LDA predicts that the (001) surface of tetragonal scheelite BiVO4 in I41/a (5.8 Å film) has an ionization energy of 7.58 eV. vdW-DF-cx gives the (010) surface plane of WMoC in P2_12_12, No. 18 (10.5 Å film) a work function of 3.43 eV. SevenNet-0 (machine-learned potential) gives Fe_Mn^0 in MnFeCo3Ni3 in R-3m, No. 166 (32-atom cell, from the pure elements) a ΔEf of 0.01 eV. TPSS gives the (11-20) surface plane of NaSnP in P6_3mc, No. 186 (7.9 Å film) (remark: doubtful: it includes the strain energy of another functional's geometry) a surface energy γ of 0.53 J/m2. HSE06@PBE gives the (10-10) surface plane of hexagonal Na3Sb (4.6 Å film) a calculated direct band gap of 0.851 eV. In the lab, Na3Sb (hexagonal, P63/mmc) shows a band gap of 1.1 eV (n-type photocathode). LDA gives the (11-20) surface plane of MoN in P6_3/mmc, No. 194 (4.2 Å film) a surface energy γ of 2.92 J/m2. EAM (force field) gives TaW in Imma, No. 74 a volume of 16.8 Å³ per atom. PET-OMat-S (machine-learned potential) gives Cs2SnBr2I4 in Imm2, No. 44 a volume of 46.4 Å³ per atom. PBE predicts that ordered MgSn0.25Si0.75N2 in C2, No. 5 has a calculated largest spacing between adjacent energy levels near the Fermi level of 2.792 eV and a calculated HOMO-LUMO gap of 2.792 eV. PBE predicts that Hf2CN in C2/m has a cell parameter a of 12.30 angstrom, a b of 3.208 angstrom, a c-axis lattice parameter of 11.10 angstrom and a conventional unit-cell parameter β of 116.8 degrees. rSCAN predicts that the (0001) surface plane of ε-Fe (5.8 Å film) (remark: doubtful) has a DOS within ~0.2 eV of EF of 1.215 states/eV per atom. rev-vdW-DF2 predicts that SiC in R-3m, No. 166 (remark: doubtful: it includes the strain energy of another functional's geometry) has a formation enthalpy of 0.04 eV per atom. In the lab, SiC (3C, F-43m) shows a formation enthalpy of -62.7 kJ/mol (298 K). optB86b-vdW predicts that SnWO4 in I4_1md, No. 109 has a DOS within ~0.4 eV of EF of 0.504 states/eV per atom. PBEsol+D3(BJ) gives chalcopyrite AgAlTe2 (remark: doubtful: it includes the strain energy of another functional's geometry) a formation enthalpy of -0.15 eV per atom. r2SCAN predicts that LaY3N4 in Pm-3m, No. 221 (remark: doubtful: it includes the strain energy of another functional's geometry) has a formation enthalpy of -1.79 eV per atom. PBEsol gives zinc-blende BeS a calculated largest spacing between adjacent energy levels near the Fermi level of 2.907 eV and a calculated HOMO-LUMO gap of 2.907 eV. In the lab, BeS (F-43m) shows a band gap of 5.5 eV. r²SCAN+D3(BJ) gives a nanosheet of ordered SnS0.5Se1.5 in Pc, No. 7 (1 layer) a hole effective mass (harmonic mean over directions) of 0.435 m₀. rev-vdW-DF2 gives O_i^0 in HfMoSe3Te in P3m1, No. 156 (24-atom cell) a DOS within ~0.4 eV of EF of 0.258 states/eV per atom. rSCAN predicts that HfVSi in P4/nmm, No. 129 has a DOS within ~0.4 eV of EF of 0.447 states/eV per atom. PBEsol gives a neutral Zr-on-Cu antisite in ZrAgCu4 in F-43m (24-atom cell) a DOS within ~0.4 eV of EF of 0.475 states/eV per atom. revTPSS gives Ga_Al (next to 6 Al, 2 Cu, 2 Mo and 2 Ta) in TaMoCuAl5 in P4/mmm, No. 123 (1 in 20) a DOS within ~0.4 eV of EF of 0.356 states/eV per atom. PBEsol predicts that the (110) surface plane of ordered Ta2Se0.5S0.5 in P4mm, No. 99 (7.1 Å film) has a DOS within ~0.2 eV of EF of 0.767 states/eV per atom. PBE gives ordered Ge0.2Si0.8C in R3m, No. 160 a cell parameter a of 3.126 angstrom and a c-axis lattice parameter of 38.41 angstrom. MACE-MPA-0 (machine-learned potential) predicts that the (11-20) surface plane of KSn2AsBr2 in P-6m2, No. 187 (8.3 Å film) has a surface energy γ of 0.22 J/m2. PBE predicts that the (10-10) surface plane of CrMn3Te4 in P-3m1, No. 164 (7.1 Å film) (remark: not the ground state) has a net spin moment of 1.92 Bohr magnetons per atom. PBE gives In substituting for Cd in wurtzite CdS in P63mc (1 in 18) a cell parameter a of 4.205 angstrom, a c-axis lattice parameter of 6.855 angstrom, a doped-site bond distance d_avg, averaged over the 4 nearest neighbours of 2.551 angstrom and a change in cell volume per atom of 1.009 %. PBEsol predicts that the (010) surface plane of ordered Si0.5Ge0.5 in Imm2, No. 44 (6.5 Å film, hydrogen-capped) has a calculated direct band gap of 1.036 eV. SevenNet-l3i5 (machine-learned potential) gives O_P in ordered In0.5Ga0.5P in R-3m, No. 166 (1 in 14) a substitution energy of -3.09 eV. PBE+D3 gives the (11-20) surface plane of ordered In0.5Ga0.5As0.5Sb0.5 in P3m1, No. 156 (4.4 Å film) an E_vac − E_CBM of 3.72 eV. PBE+D3(BJ) predicts that ordered Cd0.5Zn0.5Cl2 in C2/m, No. 12 has a calculated band gap of 3.67 eV. r²SCAN+rVV10 predicts that Fe substituting for Mo in W3MoS8 in Imm2 (1 in 4) has a calculated largest spacing between adjacent energy levels near the Fermi level of 0.349 eV and a calculated HOMO-LUMO gap of 0.349 eV. As measured, Mo0.25W0.75S2 (alloy, P63/mmc) has a band gap of 2.27 eV (1 layer, 300 K, scanning tunnelling spectroscopy). RPBE gives Va_O^0 (site 8 of 8) in Ba3Al2TiO8 in Cm, No. 8 (28-atom cell, from the pure elements) (remark: doubtful: it includes the strain energy of another functional's geometry) a ΔEf of 5.33 eV.